Simulation summary

At the LDA (VWN) level, FeI2 [P-3m1] shows a DOS within ~0.4 eV of EF of 1.191 states/eV per atom and a largest on-site spin moment of 3.390 Bohr magnetons. In the lab, it shows an ordered moment of 3.7 μB (for Fe).
According to GFN1-xTB (tight binding), ordered W0.5Mo0.5S2 [P-6m2] (at 0.5 GPa) has an atomic volume of 17 Å^3/atom.
At the r2SCAN level, a sheet of BN (-2.4% uniaxial strain along a shortest lattice vector) shows a valence band maximum below the vacuum level of 6.0 eV.
At the GW (G0W0@PBEsol) level, alpha-GeTe shows a calculated minimum vertical band gap of 0.545 eV.
According to PBEsol+D3, ordered AlAs0.5Sb0.5 [P3m1] has an atomic volume of 26 Å^3/atom.
According to GFN1-xTB (tight binding), ordered InP0.25As0.75 [P-43m] (+1.6% uniaxial strain along [111], other dimensions held) (remark: without LO-TO splitting) has a maximum zone-center phonon frequency (no LO-TO splitting) of 312 cm⁻¹.
According to PBE, Rb2SnPbI6 [P4/mmm] has a calculated minimum vertical band gap of 0.624 eV.
At the PBE level, W3NbS4Se4 [P-6m2] (remark: doubtful) shows a DOS within ~0.4 eV of EF of 0.227 states/eV per atom.
At the PBEsol level, GeO2 [I41/amd] shows an atomic volume of 11 Å^3/atom. In experiments on GeO2 (P42/mnm), the volume is 9.26 Å³/atom (diffraction).
According to PBEsol, TiMoN2 [Pmm2] has an atomic volume of 10 Å^3/atom.
At the PET-MAD-S 1.6 (machine-learned potential) level, LiFeP [P4/nmm] (+3% uniaxial strain along [001], other dimensions held) shows a min. optical phonon freq. at Γ (imag. as negative) of 238.0 cm⁻¹.
According to PET-OMAD-S (machine-learned potential), Sn4PbGeSe6 [C2/m] has an atomic volume of 26 Å^3/atom.
According to PBE, β-K2SO4-type Ba2SiO4 (at 3 GPa) has a calculated bandgap of 5.1 eV.
According to WC, CrZrHfN3 [I4mm] has a DOS within ~0.2 eV of EF of 0.355 states/eV per atom, a spin polarization near the Fermi level of 6.02 % and a largest on-site spin moment of 2.410 Bohr magnetons.
According to r2SCAN+rVV10, ordered In0.5Ga0.5S [R3m] has a calculated bandgap of 1.3 eV.
At the PBE level, Ga3Al3As5Sb [P3m1] shows a ΔEf of -0.3 eV atom⁻¹.
At the r2SCAN level, TaVO5 [Cmmm] (at 6 GPa) shows an atomic volume of 16 Å^3/atom. In the lab, TaVO5 (Pnma) at ambient pressure shows a volume of 16.19 Å³/atom (diffraction).
At the PBE level, NiCoF2Cl2 [Cmmm] (remark: doubtful: the gap is so narrow that the bands may be inverted) shows a mh* (harmonic average over directions) of 1.317 m_e.
At the HSE06@PBE level, LiBr [Fm-3m] (on the lattice of LiCl) shows a calculated bandgap of 6.9 eV. When unstrained LiBr (rock salt, Fm-3m) is measured, the band gap is 7.6 eV (mostly low-temperature values).
According to PBEsol+D3(BJ), γ-CuI [F-43m] has an atomic volume of 25 Å^3/atom. Experimentally, it has a volume of 27.74 Å³/atom (diffraction).
At the PBE level, SnSi6C7 [I-4m2] shows an a of 3.161 Å, a lattice parameter c of 31.47 Å, a density of 3.921 g/cm^3 and a mean NN distance of 1.923 Å.
According to PBE, InGaAlN3 [P3m1] (at 3 GPa) has a relative change in volume ΔV/V0 of -1.819 %.
At the PBE+D3(BJ) level, A-type La2O3 (+1% uniaxial strain along [0001]) shows an E_strain of 0.463 meV atom⁻¹ and a longitudinal stress in uniaxial tension (+) or compression (−) of 0.920 GPa.
At the LDA level, ZrTiV2Si4 [Pmm2] shows a DOS within ~0.2 eV of EF of 0.601 states/eV per atom.